Computed values

R8 Si (R-3), -0.5% biaxial strain in the (0001) plane
functional: PBEsol
remark: without LO-TO splitting
highest optical phonon frequency at Γ: 488 cm^-1
measured: unstrained Si (Fd-3m): highest zone-centre phonon 521 cm⁻¹ (at room temperature, by Raman spectroscopy)

PbSnSSe (R3m), (0001) plane strained biaxially by +1.6%, remaining dimensions unchanged
functional: PBEsol
average nearest-neighbour interatomic distance: 2.957 Å
shortest Se–neighbor distance in the first coordination shell: 3.000 Å
first-shell Se bond distance (max.): 3.066 Å

Ni (Fm-3m)
functional: PBE
DOS within ~0.2 eV of E_F: 1.694 states/eV per atom
avg. Fermi velocity v_F: 2.796 10⁵ m/s
spin polarisation in the vicinity of the Fermi level: -79.91 %
maximum local spin moment: 0.669 μB
measured: ordered moment 0.62 μB (for Ni, neutron scattering)

Ba2FeSnO6 (P4/mmm), uniaxial strain ∥ [001]: -2.25%
functional: PBEsol
maximum local spin moment: 2.875 μB
strain energy per atom: 5.238 meV atom⁻¹
stress along the uniaxial loading direction (positive for tension): -5.690 GPa

CoSbS (P213), -2.4% isotropic strain within the (001) plane
functional: MACE-MPA-0+D3(BJ) (machine-learned potential)
min. optical phonon freq. at Γ (imag. as negative): 119.9 cm^-1

InGaSbBr (P3m1)
functional: rev-vdW-DF2
DOS within ~0.2 eV of E_F: 0.263 states/eV per atom

Ga5AlN6 (P31m), +1.5% biaxial strain in the (0001) plane
functional: PET-OMat-S (machine-learned potential)
V/N: 11.8 Å3/atom

Ge3SiC (R3m), uniaxial strain ∥ [0001]: -2%
functional: PBEsol
cell parameter a: 3.688 Å
cell parameter along the c axis: 44.71 Å
density: 4.880 g/cc
average nearest-neighbour interatomic distance: 2.153 Å
shortest Ge–neighbor distance in the first coordination shell: 1.967 Å
first-shell Ge bond distance (max.): 2.411 Å

Ga2PSb (P-4m2)
functional: LDA
V/N: 23.5 Å3/atom

GeO2 (P6322)
functional: LDA
average electron effective mass: 0.55 m_0

vacancy-ordered double perovskite Cs2PbCl6
functional: HSE06@PBE
calculated E_g^dir: 2.546 eV

TiSiC2 (P3m1), uniaxial strain ∥ [1-100]: -0.8%
functional: PBE
strain energy per atom: 0.674 meV atom⁻¹
stress along the uniaxial loading direction (positive for tension): -2.224 GPa